Computed values

Compound; Symmetry; Case; Method; Average volume per atom [Å³ per atom]; experiment
LiYbAg2SbP; P3m1, No. 156; 1/1 superlattice; r2SCAN; 19.8; -
HgCu2SbS4; I-42m; -; PBEsol; 21.5; -
ZnCd5S2Te4; P3m1, No. 156; -; PBEsol; 29.9; -
scheelite-type barium tungstate; I41/a, No. 88; -; r2SCAN; 16.9; -
Cd2Mg4S2Te3Se; Cm, No. 8; -; HSE06; 29.2; -
TaVNi6; P21/m, No. 11; 2/2 superlattice; PBEsol; 11.4; -
Hg2SeS; P-4m2, No. 115; 3/3 superlattice; Stillinger-Weber (force field); 26.6; -
Nb2NiRu; P4/mmm, No. 123; 1/1 superlattice; WC; 14.7; -
Y3TiO; Pm-3m, No. 221; -; MACE-MPA-0 (machine-learned potential); 22.2; -
VCoNiSi3; R3m, No. 160; -; HSE06; 12.8; -
LaAuInGa2; Imm2, No. 44; -; PBEsol; 21.6; -
SrMgPF; P4/nmm, No. 129; -; mBEEF; 20.1; -
Ba8PbGeP2; P4/mmm, No. 123; 1/1 superlattice; r2SCAN; 42.0; -
B19 TiPd; Pmma; -; r2SCAN; 15.5; TiPd (Pm-3m): volume 16.08 Å³/atom (diffraction)
Cu6SiGe; P21/m; 2 + 2 superlattice; r2SCAN; 12.0; -
Ag2ScAlO4; P2/c, No. 13; 2/2 superlattice; r2SCAN; 12.3; -
Ni3Cd; P63/mmc; -; PBEsol; 12.4; -
PdRu; P-6m2, No. 187; 1/1 superlattice; r2SCAN; 14.1; -
AgAu; P4/nmm, No. 129; 4/4 superlattice; PBEsol; 16.9; -
CuPdSn; I4/mmm, No. 139; -; PBEsol; 16.3; -
BaSrGa6Al2; Pmn21, No. 31; 2/2 superlattice; r2SCAN; 22.1; -
Rb2InGaAs2H2; P3m1, No. 156; 2/2 superlattice; PET-OMAD-S (machine-learned potential); 24.2; -
MnNiSeS; Pmm2, No. 25; 3/3 superlattice; rev-vdW-DF2; 17.2; -
MoW3; Immm; -; r2SCAN; 15.8; -